Simulation summary

FeNbO6Ta in Cm, #8
functional: HSE
largest spin moment on one atom: 3.709 μB
energy of mixing from FeNb2O6 and FeTa2O6 in the C2/m structure: -0.672 meV/atom

Zr6CoGa2 in P-62m
functional: WC
density of states within about 0.4 eV of the Fermi level: 1.109 states/eV per atom

B4Fe3Ni in Imm2, #44
functional: GGA-PBEsol
density of states within about 0.4 eV of the Fermi level: 0.586 states/eV per atom
spin polarisation near the Fermi level: -48.45 %
largest spin moment on one atom: 1.344 μB

lead iron tantalate (Pb2FeTaO6) in I4/m, #87
functional: r²SCAN
remark: not the ground state
largest spin moment on one atom: 4.089 μB
measured: Pb2FeTaO6 (alloy, R3m): ordered moment = 3.08 μB (for Fe, 10 K, neutron powder diffraction)